Computed values

Calculations on Tl₃AsS₃ (R3m, rhombohedral) (+1.6% biaxial strain in the (0001) plane, other dimensions held) with GGA-PBEsol (remark: without LO-TO splitting) yield a top zone-centre optical mode of 342 cm-1. When unstrained Tl3AsS3 (R3m) is measured, the highest zone-centre phonon is 357 cm⁻¹ (powder, 77 K, infrared absorption).
Calculations on Ir₂PdSi₂ (P3̄m1, trigonal) with PET-OMat-S (machine-learned potential) (remark: without LO-TO splitting) yield a top zone-centre optical mode of 346 cm-1.
Calculations on Tl2LiMnH6 (P-3m1) with PET-OMat-S (machine-learned potential) (remark: doubtful: it relaxed to a cell whose proportions differ from the given one's by over 8%; without LO-TO splitting) yield a top zone-centre optical mode of 1682 cm-1.
With GGA-PBEsol, we obtain for Ti₂ZrBa₃O₉ (P3̄m1, trigonal) (remark: without LO-TO splitting) a top zone-centre optical mode of 773 cm-1.
With GGA-PBEsol, we obtain for Na₂CsAsSe₄ (I4̄2m, tetragonal) (remark: without LO-TO splitting) a top zone-centre optical mode of 286 cm-1.
Calculations on Ni₂PdRhSi₂ (P4mm, tetragonal) with PET-OMat-S (machine-learned potential) (remark: without LO-TO splitting) yield a top zone-centre optical mode of 430 cm-1.
With SevenNet-l3i5 (machine-learned potential), we obtain for Cu₇Ni₂ (P3̄1m, trigonal) (remark: without LO-TO splitting) a top zone-centre optical mode of 248 cm-1.
Calculations on BeCd2SSe2 (Imm2) with r²SCAN (remark: without LO-TO splitting) yield a top zone-centre optical mode of 488 cm-1.
With PET-OMat-S (machine-learned potential), we obtain for CoIr₂Mn₄ (R3̄m, rhombohedral) (remark: without LO-TO splitting) a top zone-centre optical mode of 236 cm-1.
With MACE-MPA-0 (machine-learned potential), we obtain for TiPbTeO₆ (P6̄c2, hexagonal) (remark: without LO-TO splitting) a top zone-centre optical mode of 683 cm-1.
Calculations on Sn₃Y₂Si₂ (C2/m, monoclinic) with PET-OMat-S (machine-learned potential) (remark: without LO-TO splitting) yield a top zone-centre optical mode of 348 cm-1.
With r²SCAN, we obtain for ZrIr2Si2 (I4/mmm) (remark: without LO-TO splitting) a top zone-centre optical mode of 569 cm-1.
Calculations on Ga2AlAs3 (I-4m2) (-2.4% biaxial strain in the (001) plane) with GFN1-xTB (tight binding) (remark: without LO-TO splitting) yield a top zone-centre optical mode of 351 cm-1.
Calculations on Ni₅Pt₂Fe₇ (P4/mmm, tetragonal) with PET-OMat-S (machine-learned potential) (remark: without LO-TO splitting) yield a top zone-centre optical mode of 271 cm-1.
With SevenNet-0 (machine-learned potential), we obtain for As2O2Te (I4/mmm) (remark: doubtful: it relaxed to a cell whose proportions differ from the given one's by over 8%; without LO-TO splitting) a top zone-centre optical mode of 347 cm-1.
Calculations on TiZrHfO₆ (P3m1, trigonal) with MACE-MPA-0 (machine-learned potential) (remark: without LO-TO splitting) yield a top zone-centre optical mode of 632 cm-1.
Calculations on CrHf₅ (Cmmm, orthorhombic) with SevenNet-0 (machine-learned potential) (remark: doubtful: it relaxed to a cell whose proportions differ from the given one's by over 8%; without LO-TO splitting) yield a top zone-centre optical mode of 197 cm-1.
Calculations on Pd₄Te₃SeBr₈ (Cm, monoclinic) with MACE-MPA-0+D3(BJ) (machine-learned potential) (remark: without LO-TO splitting) yield a top zone-centre optical mode of 212 cm-1.
Calculations on Rb2PbBr2I2 (I4/mmm) with PET-OMAD-S (machine-learned potential) (remark: without LO-TO splitting) yield a top zone-centre optical mode of 116 cm-1.
Calculations on TaVCSe₂ (P3m1, trigonal) with HSE06+D3(BJ) (remark: without LO-TO splitting) yield a top zone-centre optical mode of 632 cm-1.
With r²SCAN, we obtain for Au5Ge (R32) (remark: without LO-TO splitting) a top zone-centre optical mode of 137 cm-1.
Calculations on AuSr₂O₂I (R3̄m, rhombohedral) with r²SCAN (remark: without LO-TO splitting) yield a top zone-centre optical mode of 591 cm-1.
With PET-OMat-S (machine-learned potential), we obtain for Cu₄ScAs₂ (P4₂/mnm, tetragonal) (remark: without LO-TO splitting) a top zone-centre optical mode of 251 cm-1.
Calculations on C10H18Br2N4S2Sn (P-1) (at 3 GPa) with rVV10 (remark: doubtful: the cells may differ in a second way, such as a distortion that only some of them made, so their differences needn't come from the stated change; without LO-TO splitting) yield a top zone-centre optical mode of 3294 cm-1.
Calculations on SiW₂AlC₂ (P6₃/mmc, hexagonal) with SevenNet-l3i5 (machine-learned potential) (remark: without LO-TO splitting) yield a top zone-centre optical mode of 728 cm-1.
With GGA-PBEsol, we obtain for Zn₅Be₂S₇ (R3m, rhombohedral) (remark: without LO-TO splitting) a top zone-centre optical mode of 601 cm-1.
Calculations on Au5Si3 (P4/mmm) with MACE-MPA-0 (machine-learned potential) (remark: without LO-TO splitting) yield a top zone-centre optical mode of 223 cm-1.
Calculations on PbFe₂La (P6₃/mmc, hexagonal) with MACE-MPA-0 (machine-learned potential) (remark: without LO-TO splitting) yield a top zone-centre optical mode of 218 cm-1.
With r²SCAN, we obtain for Pt₄P₂O₉ (Pnma, orthorhombic) (remark: without LO-TO splitting) a top zone-centre optical mode of 1184 cm-1.
Calculations on GaNi₇ (I4/mmm, tetragonal) with MACE-MPA-0 (machine-learned potential) (remark: without LO-TO splitting) yield a top zone-centre optical mode of 257 cm-1.
With rVV10, we obtain for C₇H₁₃Cl₂N (P2₁2₁2₁, orthorhombic) (at 0.5 GPa) (remark: doubtful: the cell isn't fully relaxed; without LO-TO splitting) a top zone-centre optical mode of 3057 cm-1.
With GFN1-xTB (tight binding), we obtain for In₇P₅As₂ (I4̄m2, tetragonal) (remark: without LO-TO splitting) a top zone-centre optical mode of 351 cm-1.